DFT results

- monoclinic Cd2Hg2Mg5ZnSe10 (Pm): DFT-PBEsol hole effective mass (harmonic mean over directions) 0.196 m0, median of the optical transition energies 4.911 eV, energy of mixing ΔE_mix (reference states: CdHgZn3Se5 and CdHgMg3Se5, both in space group R3m) 3.643 meV/atom
- scheelite-type SrMoO4 (I41/a), H substituting for O, 2.5% H: DFT (r2SCAN) theoretical maximum gap around the Fermi energy 2.971 eV, theoretical energy separation between the highest filled and lowest empty states 0.988 eV
- monoclinic La6Rh10Pt2Ga3As9 (C2), close pair: PET-MAD-S 1.6 (machine-learned potential) (remark: doubtful: the cells may differ in a second way, such as a distortion that only some of them made, so their differences needn't come from the stated change) defect pairing energy (negative when pairing is favourable) -0.087 eV
- orthorhombic TiNi2CuAl2(010) surface (Amm2), 4.2 Å film: hybrid DFT (HSE06) work function Φ 4.67 eV
- Cu3Au-type HfIr3: DFT-PBEsol incompressibility 311 GPa [measured: bulk modulus = 279 GPa (powder, high-pressure X-ray diffraction)]
- orthorhombic Nb2WTiO8(100) surface (Cmmm), 6.8 Å film: HSEsol mean density of states in a window of roughly ±0.2 eV centred on E_F 0.243 states/eV per atom
- Li2InSbSe4 (I-4m2), (100) surface, 8.4 Å film: DFT (r2SCAN) theoretical minimum direct band gap 0.239 eV
- Zr4NiSn (P4/mcc), Cd substituting for Sn, 1 in 4: mBEEF (remark: doubtful: it includes the strain energy of another functional's geometry) substitution energy E_sub 1.32 eV
- orthorhombic Sr2IrAuIn4 (Amm2): DFT (r2SCAN) mean density of states in a window of roughly ±0.4 eV centred on E_F 0.446 states/eV per atom
- tetragonal V4Ru3Co(110) surface (P4/mmm), 8.4 Å film: DFT (r2SCAN) (remark: doubtful) work function Φ 4.57 eV
- triclinic KB2BiO6 (P-1): SevenNet-0 (machine-learned potential) mean atomic volume 14.2 Å³/atom
- cubic PdCu4Sb (F-43m), neutral Sb-on-Cu antisite, 24-atom cell, from the pure elements: SevenNet-0 (machine-learned potential) E_form 0.83 eV
- LiRuO3 (R3c): DFT-PBEsol unit-cell parameter a 4.993 angstrom, c-axis length 13.13 angstrom, density ρ 5.484 g/cc, mean distance to the closest neighbouring atom 1.912 angstrom, shortest nearest-neighbor distance 1.911 angstrom
- hexagonal Ba2SrAu6(10-10) surface (P6/mmm), 7.1 Å film: DFT (r2SCAN) mean density of states in a window of roughly ±0.2 eV centred on E_F 0.273 states/eV per atom
- tetragonal CoPt(110) surface (P4/nmm), 7.6 Å film: HSE12s (remark: doubtful: the cells may be in different spin or electronic states, so their differences needn't come from the stated change) mean density of states in a window of roughly ±0.2 eV centred on E_F 0.342 states/eV per atom, spin polarisation in the vicinity of the Fermi level -11.53 %, max. atomic spin moment m_s 2.483 μ_B
- SrY4In5 (P4/mmm), (110) surface, 10.6 Å film: rev-vdW-DF2 work function Φ 3.72 eV